r²SCANh predicts that Ba3HfTi2O9 (P4mm) has a calculated energy gap of 2.97 eV.
DFT-LDA predicts that HfSeTe (P3m1) (+3% uniaxial strain along [1-100]) has a density of states N(E) averaged over approximately E$_F$ ± 0.2 eV of 0.201 states/eV per atom and a mean Fermi velocity ⟨v$_F$⟩ of 3.857 10⁵ m/s.
r²SCAN+rVV10 predicts that rhombohedral TiNbC$_2$ (R$\bar{3}$m) (remark: doubtful: it includes the strain energy of another functional's geometry) has an E$_f$ of -0.91 eV/atom.
DFT (PBE) gives zinc-blende InP (F-43m) a harmonic average of the effective mass of holes over crystal directions of 0.093 mₑ. Measurements on InP (F-43m) find a hole mass of 0.64 m_e (weighted average).
DFT (PBE) gives hexagonal La$_7$Rh$_3$ (P6$_3$mc) an E$_f$ of -0.53 eV/atom.
PET-MAD-S 1.6 (machine-learned potential) predicts that cubic Lu$_4$PN$_3$ (Pm$\bar{3}$m) has a K$_0$ of 141 GPa.
DFT (PBE) gives orthorhombic TiNiIn (Amm2) a calculated energy gap of 0.00 eV.
r2SCAN meta-GGA gives hexagonal lithium chloride (LiCl) (P6$_3$mc) (at 1 GPa) a volume of 19.9 Å³/atom. As measured, LiCl (Fm-3m) at ambient pressure has a volume of 17.00 Å³/atom (diffraction).
DFT (PBEsol) gives monoclinic HfZrTi$_4$N$_6$ (C2) a density of states N(E) averaged over approximately E$_F$ ± 0.4 eV of 0.407 states/eV per atom.
TPSS predicts that monoclinic Sn$_2$Ge$_2$SeTe$_3$ (Cm) (remark: doubtful: the gap is so narrow that the bands may be inverted) has a harmonic average of the effective mass of holes over crystal directions of 0.270 mₑ.
DFT (PBEsol) predicts that orthorhombic HZO (HfZrO$_4$) (Pmmn) (-3% biaxial strain in the (001) plane) has a conduction-band effective mass of 1.01 mₑ.
PET-OMAD-S+D3(BJ) (machine-learned potential) predicts that an isolated sheet of indium monotelluride (InTe) has a frequency of the lowest Γ-point optical mode (negative values denote imaginary frequencies) of 28.35 1/cm.